First-principles data

[HSE] Föppl-structure LiO, uniaxial strain ε = +1.5% along [1-100]: lattice constant a = 3.151 Å, lattice constant c = 7.607 Å, density = 2.354 g/cm³, mean distance to the nearest neighbour = 1.774 Å, shortest distance from Li to its first shell of neighbours = 1.957 Å, longest distance from Li to its first shell of neighbours = 2.173 Å [observed: unstrained LiO (hexagonal, P63/mmc): density = 2.31 g/cm³ (298 K); unstrained LiO (P63/mmc): a = 3.183, c = 7.726 Å (diffraction)]
[rev-vdW-DF2] HfIrAu (Cmcm): volume = 17.6 Å³/atom
[MACE-MPA-0 (machine-learned potential)] CoInGe (No. 129): lowest optical phonon at the zone centre (negative if imaginary) = 70.09 cm⁻¹
[PBEsol+DMFT] IrCo2PtSi4 (No. 47): largest lasting moment of a d shell in the paramagnet = 0.359 μB, largest instantaneous moment of a d shell = 1.380 μB, mass enhancement of the quasiparticles = 1.504